Simulation summary

Task: estimate the HISS result for Na₃BiSe₄ (space group No. 65).
Answer: volume 25 A^3/atom

Task: estimate the vdW-DF3-opt1 result for AuZnGe (space group No. 216).
Answer: volume 19 A^3/atom

Q: What does PET-MAD-S 1.6 (machine-learned potential) give for RbKCl₂ (space group No. 225)?
A: The volume is 29 A^3/atom.

Q: What does HSE06 give for YScAu₂Ge₂ (space group No. 156)?
A: The volume is 20 A^3/atom.

Q: What does LDA give for NbPt (space group P4/nmm)?
A: The volume is 16 A^3/atom.

Task: estimate the r2SCAN result for La₂PdZnAs₂O₂ (space group No. 115) ((110)-plane biaxial strain: +2.4%).
Answer: volume 19 A^3/atom

Q: What does PBEsol give for Ta₂PdSb₃ (space group No. 115)?
A: The volume is 20 A^3/atom.

Q: What does r2SCAN give for InAsO₃ (space group No. 160)?
A: The volume is 16 A^3/atom.

Task: estimate the r2SCAN result for CsYS₂ (space group No. 166).
Answer: volume 29 A^3/atom

When CaGa2O4 (P21/c) is measured, the volume is 13.29 Å³/atom (diffraction).
Task: estimate the PBEsol result for calcium gallate (space group No. 63).
Answer: volume 10 A^3/atom

Experimentally, Ta2O5 (Pmmm) has a volume of 12.73 Å³/atom (diffraction).
Task: estimate the r2SCAN result for Ta2O5 (space group C2/m).
Answer: volume 17 A^3/atom

Task: estimate the HSE06 result for BaPdCuAl (space group R3m).
Answer: volume 24 A^3/atom

Q: What does PET-OMAD-S (machine-learned potential) give for Mg3Zn2O5 (space group R-3m)?
A: The volume is 10 A^3/atom.

Task: estimate the SCAN+rVV10 result for HfZrAu₂ (space group No. 47).
Answer: volume 19 A^3/atom

Experimentally, unstrained Mg3BN3 (P63/mmc) has a volume of 12.46 Å³/atom (diffraction).
Q: What does r2SCAN give for magnesium boron nitride (space group No. 123) ((001)-plane biaxial strain: -3%)?
A: The volume is 10 A^3/atom.

Q: What does optB88-vdW give for 3R-niobium disulfide (space group No. 160)?
A: The volume is 20 A^3/atom.

Experimentally, unstrained KCuO (I4/mmm) has a volume of 19.82 Å³/atom (diffraction).
Task: estimate the HSE06 result for KCuO (space group No. 139) ((001)-plane biaxial strain: -3%).
Answer: volume 19 A^3/atom

Q: What does HSE06 give for Ca₂FeCo₃Si₄ (space group No. 21)?
A: The volume is 15 A^3/atom.

Task: estimate the BEEF-vdW result for Sn₂ZnO₃ (space group No. 12).
Answer: volume 18 A^3/atom

Task: estimate the r2SCAN result for vanadium disulfide (space group No. 205).
Answer: volume 17 A^3/atom

Q: What does PET-MAD-S 1.6 (machine-learned potential) give for ScCuSi (space group No. 194)?
A: The volume is 16 A^3/atom.

Task: estimate the r2SCAN result for Al₈As₇Sb (space group No. 115).
Answer: volume 24 A^3/atom

Task: estimate the SCAN+rVV10 result for Na₂PdPtP₂S₈ (space group No. 69).
Answer: volume 23 A^3/atom

Q: What does r2SCAN give for B₂AsSb (space group No. 160)?
A: The volume is 16 A^3/atom.